Calculated properties

PBE+U predicts that rhombohedral CrNa5Ni4O10 in R-3m has a net spin moment of 0.35 Bohr magnetons per atom.
DFT-r2SCAN gives Tm2O2Se in P-3m1 a net spin moment of 0.79 Bohr magnetons per atom.
TPSS gives rhombohedral Cr2MnO6Sn in R3 a net spin moment of 0.10 Bohr magnetons per atom.
DFT-HSE06 gives monoclinic Bi3O9Ru2Sc in C2/m (under an applied pressure of 5 GPa) a net spin moment of 0.14 Bohr magnetons per atom.
HSE06+D3(BJ) gives trigonal PtSSe3V in P3m1 (at the lattice parameters of TaPtSSe3) a net spin moment of 0.17 Bohr magnetons per atom.
OFR2 gives cubic Fe11Ir4Mn in Pm-3m (biaxial ε∥ = -1.6%, (001) plane) a net spin moment of 2.19 Bohr magnetons per atom.
DFT-PBEsol gives tetragonal Gd3OTi in P-4m2 (remark: doubtful) a net spin moment of 0.00 Bohr magnetons per atom.
DFT (LDA) gives tetragonal GaNi9Sc2 in P4/mmm (biaxial ε∥ = +2.4%, (001) plane) a net spin moment of 0.00 Bohr magnetons per atom.
DFT-r2SCAN gives orthorhombic Fe5Ni3 in Cmmm a net spin moment of 2.01 Bohr magnetons per atom. Experimentally, Fe0.625Ni0.375 (alloy) has a saturation moment per atom of 1.914 μB (2 K, mean moment, mainly fcc).
DFT-PBEsol predicts that tetragonal CuGaNi2 in P4/mmm (at the lattice parameters of Ni2CuSn) has a net spin moment of 0.00 Bohr magnetons per atom.
optB88-vdW gives hexagonal CoLa in P6_3/mmc (remark: doubtful) a net spin moment of 0.23 Bohr magnetons per atom.
BEEF-vdW gives CsMnOsO6 in P-31m a net spin moment of 0.22 Bohr magnetons per atom.
DFT-r2SCAN predicts that rhombohedral Al3CrNi2O8 in R-3m has a net spin moment of 0.50 Bohr magnetons per atom.
DFT-r2SCAN predicts that tetragonal CN3VZr3 in P4/mmm (at the lattice parameters of Zr3HfCN3) has a net spin moment of 0.26 Bohr magnetons per atom.
DFT-r2SCAN gives cubic GdAG in Ia-3d (at the lattice parameters of Gd3Ga5O12) a net spin moment of 1.05 Bohr magnetons per atom.
optB88-vdW predicts that Ti2Cu3Ga in Cmmm has a net spin moment of 0.30 Bohr magnetons per atom.
DFT-HSE06 predicts that monoclinic AlNi3Pd3Pt in C2/c has a net spin moment of 0.39 Bohr magnetons per atom.
DFT-PBEsol gives rhombohedral Fe2Sb3 in R-3c (biaxial ε∥ = -1.5%, (0001) plane) a net spin moment of 0.18 Bohr magnetons per atom.
rev-vdW-DF2 predicts that monoclinic Mn2S6Ti in C2/m (under an applied pressure of 4 GPa) has a net spin moment of 0.57 Bohr magnetons per atom.
DFT-HSE06 predicts that cubic CFe7InN in F-43m has a net spin moment of 1.87 Bohr magnetons per atom.
DFT-PBEsol predicts that hexagonal Co6Ge6U in P6/mmm (ε_[11-20] = +0.8%, uniaxial) (remark: doubtful) has a net spin moment of 0.18 Bohr magnetons per atom.
DFT-HSE06 predicts that trigonal Ag2CrO2 in P-3m1 (up-up-down spin configuration) has a net spin moment of 0.20 Bohr magnetons per atom.
DFT-HSE06 gives LaCrO3 in R-3c (+3% biaxial strain in the (10-10) plane) a net spin moment of 0.00 Bohr magnetons per atom.
DFT-r2SCAN gives trigonal C5Si2Ti2V in P3m1 a net spin moment of 0.09 Bohr magnetons per atom.
DFT-PBEsol gives tetragonal CaFe2Si2 in I4/mmm (ε_[001] = -2%, uniaxial) a net spin moment of 0.20 Bohr magnetons per atom.
DFT-PBEsol predicts that CoNi12Li3 in P4/mmm has a net spin moment of 0.50 Bohr magnetons per atom.
r2SCAN+rVV10+SOC gives trigonal Mo2O8V in P-3m1 a net spin moment of 0.09 Bohr magnetons per atom.
DFT-r2SCAN gives tetragonal FeV in P4/nmm (remark: doubtful) a net spin moment of 0.72 Bohr magnetons per atom. In the lab, FeV (Pm-3m) shows a net moment of 0.41 μB/atom (roughly).
DFT-r2SCAN predicts that trigonal MnRh3Sc2 in P-3m1 has a net spin moment of 0.76 Bohr magnetons per atom.
DFT-PBEsol predicts that rhombohedral Ir2MnZn in R-3m has a net spin moment of 0.00 Bohr magnetons per atom.
optB86b-vdW predicts that cubic O6PbRuTi2 in Fm-3m (under an applied pressure of 8 GPa) has a net spin moment of 0.40 Bohr magnetons per atom.
HISS predicts that CuAl2-type iron digermanide has a net spin moment of 0.68 Bohr magnetons per atom.